Computed values

At the GGA-PBE level, RuFe3Si4 (R3) (+0.5% biaxial strain in the (0001) plane) (remark: doubtful: the gap is so narrow that the bands may be crossed or inverted) shows a theoretical bandgap of 0.1 eV.

At the PBE0@PBE level, a sheet of Pd2TeSeS2 (-1% biaxial strain in its plane) (remark: doubtful) shows an ionisation energy of 6.3 eV.

At the PBE+D3(BJ) level, MoSSe (P-3m1) shows a bulk modulus B of 58 GPa.

As measured, As2O5 (P212121) has a volume of 12.07 Å³/atom (diffraction). At the GGA-PBEsol level, As2O5 (Fdd2) shows a volume of 15 Å3/atom.

When unstrained Si (phase not stated) is measured, the smallest direct gap is 3.4 eV (4.2 K, at Γ point). According to rSCAN, hexagonal diamond Si (P63/mmc) (+2.4% [0001] uniaxial strain, lateral dimensions fixed) has a theoretical lowest direct band-gap energy E_dir of 1.529 eV.

At the optB88-vdW level, W2CoGe3Si3 (I4mm) shows a volume of 14 Å3/atom.

At the r²SCAN level, Zn7S6Se (Imm2) (ε_biax = -1% in the (001) plane) shows an a of 3.798 angstrom, a length of lattice vector b of 26.61 angstrom, a length of lattice vector c of 5.486 angstrom, a ρ_calc of 4.366 g/cm³, a nearest-neighbor distance averaged over all atoms of 2.333 angstrom and a d_min(Zn–first shell) of 2.321 angstrom.

According to DFT-LDA, barium mercury fluoride (BaHgF4) (R-3m) has a theoretical lowest direct band-gap energy E_dir of 2.302 eV.

According to GFN1-xTB (tight binding), Sn3Ge3Si4 (Imm2) has a volume of 26 Å3/atom.

According to RPBE, ruthenium nickel silicide (RuNiSi2) (P21) (remark: doubtful: it includes the strain energy of another functional's geometry) has an enthalpy of formation of -0.6 eV atom⁻¹.

At the DFT-LDA level, cobalt telluride (CoTe2) (Pa-3) shows a density of states within about 0.4 eV of the Fermi energy of 0.679 states/eV per atom.

At the r2SCAN+SOC level, HfZr2Nb2N5 (R3m) (at 12 GPa) shows a density of states within about 0.2 eV of the Fermi energy of 0.326 states/eV per atom.

According to GGA-PBEsol, lanthanum scandium aluminum oxide (La2ScAlO6) (P4/mmm) has a bulk modulus B of 189 GPa.

At the PET-OMAD-S (machine-learned potential) level, niobium molybdenum nitride (NbMo3N4) (P-3m1) shows a single-crystal elastic constant C44 of 269.9 GPa.

At the MACE-MPA-0 (machine-learned potential) level, Zn3PBi (Pmm2) shows a volume of 23 Å3/atom.

At the MACE-MPA-0 (machine-learned potential) level, intermetallic Y4AgHg2Ga (R-3m) shows a bulk modulus B of 62 GPa.

At the CHGNet 0.3.0 (machine-learned potential) level, body-centered cubic Co (remark: doubtful: the cell is unstable against strain in DFT) shows a single-crystal elastic constant C11 of 40.10 GPa, a single-crystal elastic constant C12 of 137.6 GPa and a single-crystal elastic constant C44 of 87.93 GPa.

According to MACE-MPA-0 (machine-learned potential), intermetallic LuYAu6 (R-3m) has a single-crystal elastic constant C11 of 140.0 GPa, a single-crystal elastic constant C12 of 87.63 GPa, a single-crystal elastic constant C13 of 71.72 GPa, a single-crystal elastic constant C33 of 156.3 GPa and a single-crystal elastic constant C44 of 8.57 GPa.

At the GGA-PBEsol level, NiPtGeSi (Pmc21) shows an a of 3.510 angstrom, a length of lattice vector b of 5.903 angstrom, a length of lattice vector c of 5.416 angstrom, a ρ_calc of 10.49 g/cm³, a nearest-neighbor distance averaged over all atoms of 2.342 angstrom and a d_min(Pt–first shell) of 2.357 angstrom.

At the r²SCAN level, cesium niobium oxide (CsNbO3) (Amm2) shows a ρ_calc of 5.052 g/cm³, an a of 3.691 angstrom, a length of lattice vector b of 6.918 angstrom, a length of lattice vector c of 7.048 angstrom and an avg. NN distance at the Cs site (12 neighbors) of 3.229 angstrom.

According to GGA-PBEsol, YSc2In2N5 (R-3m) (+0.8% biaxial strain in the (0001) plane) has a volume of 12 Å3/atom.

At the GGA-PBE level, intermetallic NbMoCo6 (P-6m2) (uniaxially strained by -3.6% along [11-20]) shows a mean ε_trans of 1.020 %.

According to rigid-ion Morse (force field), strontium titanium oxide (SrTiO3) (P4/mbm) (ε_biax = -0.8% in the (110) plane) has a strain energy of 1.285 meV per atom and an average in-plane stress (σ_xx + σ_yy)/2 (tensile > 0) of -2.142 GPa.

According to PET-MAD-S 1.6 (machine-learned potential), Al3PAs2 (P3m1) (ε_biax = +1.5% in the (11-20) plane) has a volume of 23 Å3/atom.

At the GGA-PBE level, ordered In0.2Ga0.6Al0.2Sb (Imm2) (ε_biax = -1.2% in the (001) plane) shows an a of 4.415 angstrom, a length of lattice vector b of 4.417 angstrom, a length of lattice vector c of 31.73 angstrom, a ρ_calc of 5.153 g/cm³, a nearest-neighbor distance averaged over all atoms of 2.705 angstrom and a d_min(In–first shell) of 2.823 angstrom.

At the GGA-PBEsol level, barium zirconium lead selenide (BaZrPb2Se7) (Imma) shows a volume of 30 Å3/atom.

According to r²SCAN, In2GaSb3 (P3m1) has a density of states within about 0.2 eV of the Fermi energy of 0.015 states/eV per atom.

According to GGA-PBEsol, ordered Sn0.25Ge0.625Si0.125 (R3m) (ε_biax = -1% in the (0001) plane) has a density of states within about 0.2 eV of the Fermi energy of 0.167 states/eV per atom.

At the SevenNet-l3i5 (machine-learned potential) level, lanthanum mercury tin oxide (La2HgSnO6) (R-3) shows a Hill shear modulus of 17.13 GPa, an E_Hill of 48.16 GPa, a single-crystal elastic constant C11 of 160.8 GPa, a single-crystal elastic constant C12 of 113.3 GPa, a single-crystal elastic constant C13 of 41.71 GPa and a single-crystal elastic constant C33 of 104.7 GPa.

According to MACE-MPA-0 (machine-learned potential), lanthanum bismuth indium oxide (LaBiIn2O6) (P-3m1) has a Hill shear modulus of 45.28 GPa, an E_Hill of 121.3 GPa, a single-crystal elastic constant C11 of 182.6 GPa, a single-crystal elastic constant C12 of 100.3 GPa, a single-crystal elastic constant C13 of 102.0 GPa and a single-crystal elastic constant C33 of 164.8 GPa.

At the GGA-PBEsol level, AlPbS2F (P4/mmm) (shear strain of +2.25% between the [001] and [100] directions) (remark: doubtful) shows a wavenumber of the lowest-lying optical phonon at the Brillouin zone centre (negative if imaginary) of -30.73 cm^-1.

Experiment gives FeBiO3 (R3c) a volume of 12.36 Å³/atom (296 K, diffraction). At the GGA-PBEsol level, rhombohedral FeBiO3 (remark: not the ground state; doubtful) shows a volume of 12 Å3/atom.